{"formula": "HfZrN", "sg": "Pmn2₁, No. 31", "xc": "DFT-r2SCAN", "atomic volume [Å3/atom]": 15.7}
{"formula": "ScPd₂Zn₃", "sg": "P6/mmm, No. 191", "xc": "DFT-PBEsol", "atomic volume [Å3/atom]": 15.7}
{"formula": "Cu3AsS4", "sg": "Pmn21", "case": "+0.5% biaxial strain in the (100) plane", "xc": "MACE-MPA-0 (machine-learned potential)", "atomic volume [Å3/atom]": 18.7, "experiment": "unstrained Cu3AsS4 (Pmn21): volume = 18.46 Å³/atom (diffraction)"}
{"formula": "Sr₂Au₃Si", "sg": "Pmm2, No. 25", "xc": "HSE12s+SOC", "atomic volume [Å3/atom]": 25.0}
{"formula": "MgCd4O5", "sg": "I4/m", "case": "+1% biaxial strain in the (100) plane", "xc": "DFT-HSE06", "atomic volume [Å3/atom]": 12.5}
{"formula": "Rb₂SrCd₂S₄", "sg": "C2/m, No. 12", "xc": "SG4", "atomic volume [Å3/atom]": 28.1}
{"formula": "In₂S₂BrI", "sg": "Cm, No. 8", "xc": "rVV10", "atomic volume [Å3/atom]": 30.8}
{"formula": "CoPtSi₄", "sg": "R-3m, No. 166", "xc": "r²SCAN+SOC", "atomic volume [Å3/atom]": 14.1}
{"formula": "YTiO", "sg": "P4/nmm, No. 129", "xc": "MACE-MPA-0 (machine-learned potential)", "atomic volume [Å3/atom]": 15.7}
{"formula": "W₃TiC₄", "sg": "P-6m2, No. 187", "xc": "PET-OMat-S (machine-learned potential)", "atomic volume [Å3/atom]": 10.6}
{"formula": "Mg₃CdSe₄", "sg": "P-4m2, No. 115", "xc": "DFT (LDA)", "atomic volume [Å3/atom]": 26.3}
{"formula": "In3BP2Sb2", "sg": "Cm", "xc": "PET-OMAD-S (machine-learned potential)", "atomic volume [Å3/atom]": 25.1}